Computed values

Within r²SCAN+D3(BJ), Sn2Pt2S7Se (space group Cm) (-3% uniaxial strain along [100]) is found to have a theoretical direct gap E_g,dir of 1.568 eV.
Within DFT-PBEsol, InGaAl2P4 (space group R3m) is found to have a minimum optical phonon frequency ω_min at the Γ point (imaginary modes negative) of 51.41 cm-1.
Within optB88-vdW, tetragonal LiMgBi (space group No. 129) is found to have a cell volume per atom of 24 Å³ per atom.
Within HSE06@PBE, orthorhombic ZrSnSi2O8 (space group No. 71) ((001) in-plane biaxial strain of -1.5%) is found to have a theoretical band gap E_g of 4.7 eV.
3R-tungsten disulphide (space group No. 160) was studied in HSE06@PBE, where its theoretical band gap E_g equals 1.4 eV. Measurements on it find an optical gap of 2.07 eV (3R).
In4PAs3 (space group Cmmm) was studied in SevenNet-l3i5 (machine-learned potential), where its polycrystalline shear modulus in the Voigt-Reuss-Hill approximation equals 24.95 GPa and its Hill-averaged Young's modulus equals 65.87 GPa.
A 2D sheet of nickel(II) oxide (in-plane uniaxial ε = +1.2%, ⊥ shortest lattice translation) was studied in WC, where its total magnetic moment per atom equals 0.5 Bohr magnetons per atom.
In3Ga2AlN6 (space group Cm) was studied in DFT-PBEsol, where its electron effective mass m* equals 0.10 mₑ.
A sheet of WSSe was studied in WC (remark: doubtful), where its ionization potential (IP) equals 5.8 eV.
Within DFT-PBE, monoclinic ordered Zr0.5Ti0.5O2 (space group No. 12) ((001) in-plane biaxial strain of -1%) (remark: doubtful) is found to have a harmonic average of the effective mass of holes over crystal directions of 2.093 mₑ.
Within DFT-r2SCAN, cubic aluminum (space group No. 220) is found to have a mass density of 2.616 g/cm³, an avg. NN distance r_NN of 2.760 Å, an a-axis length of 5.902 Å and an average distance from the Al site to its 8 nearest neighbors of 2.760 Å. As measured, Al (cubic, Fm-3m) has a density of 2.7 g/cm³ (293 K).
tetragonal ordered AlAs0.5Sb0.5 (space group No. 115) was studied in DFT-HSE06, where its theoretical direct gap E_g,dir equals 1.425 eV.
Within PET-MAD-S 1.6+D3(BJ) (machine-learned potential), tetragonal ordered PbHf0.5Ti0.5O3 (space group No. 87) ((001) in-plane biaxial strain of +1.6%) is found to have a cell volume per atom of 13 Å³ per atom.
Within MACE-MPA-0 (machine-learned potential), tetragonal SnSi2Ge3 (space group No. 119) is found to have a polycrystalline shear modulus in the Voigt-Reuss-Hill approximation of 28.15 GPa, a Hill-averaged Young's modulus of 73.62 GPa, a single-crystal elastic constant C11 of 106.8 GPa, a single-crystal elastic constant C12 of 35.69 GPa, a single-crystal elastic constant C13 of 50.70 GPa and a single-crystal elastic constant C33 of 86.40 GPa.
Within DFT-PBE, wurtzite zinc sulphide is found to have a minimum optical phonon frequency ω_min at the Γ point (imaginary modes negative) of 67.52 cm-1.
orthorhombic antimony(III) oxide (space group No. 56) was studied in DFT-PBEsol, where its a-axis length equals 4.930 Å, its b-axis length equals 12.35 Å, its c lattice constant equals 5.408 Å, its mass density equals 5.883 g/cm³ and its avg. NN distance r_NN equals 2.021 Å. When it is measured, a = 4.9, b = 12.449, c = 5.41 Å (diffraction, on the paper's own axes) and the density is 5.8292 g/cm³ (valentinite, 298 K, X-ray diffraction).
Within DFT-PBE, rhombohedral HfSiC2 (space group No. 160) (ε_[1-100] = +1%, uniaxial) is found to have a ΔE vs. the undeformed cell of 0.971 meV/atom and an axial stress under uniaxial loading (tensile positive) of 2.375 GPa.
tetragonal GeScInTe4 (space group No. 119) was studied in PET-MAD-S 1.6 (machine-learned potential), where its cell volume per atom equals 30 Å³ per atom.
Within DFT-r2SCAN, HfNbGe4 (space group F222) is found to have a cell volume per atom of 17 Å³ per atom.
monoclinic PtPdSi2 (space group No. 11) was studied in DFT-PBEsol, where its electronic density of states near the Fermi level (within about 0.2 eV) equals 0.250 states/eV per atom.
Within DFT-PBEsol, orthorhombic MnFe2Ir4Ni5 (space group No. 47) (constrained to the MnFe2Co4Ni5 lattice) is found to have a total magnetic moment per atom of 0.7 Bohr magnetons per atom.
orthorhombic PtPd5Si3 (space group No. 38) was studied in DFT (LDA), where its electronic density of states near the Fermi level (within about 0.2 eV) equals 0.193 states/eV per atom.
Within SevenNet-l3i5 (machine-learned potential), Pd4GeHf (space group P-6m2) is found to have a bulk modulus B_0 of 147 GPa.
Within TPSS, Zn3SSeTe (space group Imm2) is found to have an electron effective mass m* of 0.12 mₑ.